formula  space group  system  method  remark  result  experiment
Al7Ni3Pt2Co2  P4/mmm  at the lattice parameters of Ir2Pt2Ni3Al7  PBEsol  -  bulk modulus 149 GPa  -
TiTaSi4  P2/c  -  PBEsol  -  density of states within about 0.4 eV of the Fermi level 0.286 states/eV per atom  -
ZnPd5Zr  P4/mmm  -  HSE06  doubtful  elastic constant C33 166.4 GPa  -
AgCNTe  Pnnm  -  r2SCAN  -  volume 25.8 Å³ per atom  -
SnGeSi2O8  Pm  on the lattice of TiGeSi2O8  r2SCAN  -  mean distance to the nearest neighbour 1.808 Å; mean distance from the Sn site to its 6 nearest neighbours 1.994 Å  -
MoTa3Si2  Fmm2  -  WC  -  density of states within about 0.2 eV of the Fermi level 0.796 states/eV per atom  -
C2H3AuClN  P2_1/m  at 0.5 gigapascals  rVV10  -  calculated band gap 3.09 eV  -
C5FeSe5  C2/c  under biaxial strain of -1% in the (100) plane  MS-PBEl  -  calculated band gap 1.72 eV  -
Ag2VPO6  C2/m  -1% biaxial strain in the (100) plane  PBEsol  -  volume 12.1 Å³ per atom  unstrained Ag2VPO6 (C2/m): volume 12.33 Å³/atom (diffraction)
Y2NBi  P4/nmm  -  HSE06  -  calculated band gap 0.00 eV  -
BaCu2S2  I4/mmm  +3.6% shear strain between [001] and [100]  PBE0  -  calculated smallest direct gap 1.543 eV  unstrained BaCu2S2 (α, Pnma): band gap 2.3 eV
velikite (SnHgCu2S4)  -  at 6 gigapascals  GW (G₀W₀@HSE06)  -  calculated band gap 0.55 eV  SnHgCu2S4 (I-42m) at ambient pressure: band gap 0.9 eV (powder, diffuse reflectance)
HgZn2Co3Zr3  Amm2  under biaxial strain of -4.5% in the (001) plane  SevenNet-l3i5 (machine-learned potential)  -  energy relative to the unstrained cell 25.00 meV/atom; mean in-plane stress, positive in tension -6.040 GPa  -
ZnAu3Y4  P4/mmm  under biaxial strain of -3% in the (001) plane  r2SCAN  -  lattice constant a 3.476 Å; lattice constant c 14.77 Å; density 9.420 g/cm³; mean distance to the nearest neighbour 3.064 Å; shortest distance from Au to its first shell of neighbours 3.052 Å; longest distance from Au to its first shell of neighbours 3.742 Å  -
silver(I) selenide (Ag2Se)  Cmcm  -  B1WC  -  volume 21.5 Å³ per atom  Ag2Se (P212121): volume 19.86 Å³/atom (290 K, diffraction)
TiNi  P-3  [0001]–[1-100] shear strain: +2.25%  PET-OMAD-S (machine-learned potential)  -  energy relative to the unstrained cell 0.662 meV/atom; shear stress 0.723 GPa  -
ordered Sn1.75Si0.25C  P3m1  -  SCAN+rVV10  -  calculated band gap 0.00 eV  -
TiSn2O6  P-31m  -  evGW0@PBEsol  -  calculated smallest direct gap 4.662 eV  -
Sc2AsS  R-3m  -  MACE-MPA-0 (machine-learned potential)  without LO-TO splitting  highest zone-center phonon 255 cm⁻¹  -
Na2KP  R3m  -  r2SCAN  -  electron effective mass 0.14 electron masses  -
NiSr2SO6  I4/m  -  r2SCAN  doubtful  hole mass (harmonic mean over directions) 1.206 m_e  -
Mn4Pt2Pd2CoNi3  I4mm  -  PBEsol  -  magnetic moment 1.55 μB per atom  -
2H delafossite silver aluminum oxide  -  under biaxial strain of +2.4% in the (11-20) plane, other dimensions fixed  MS0  -  median energy of the optical transitions 4.708 eV; energy relative to the unstrained cell 16.28 meV/atom; mean in-plane stress, positive in tension 9.691 GPa  -
Al5P2As2Sb  C2  -  LDA  doubtful  electron effective mass 0.32 electron masses  -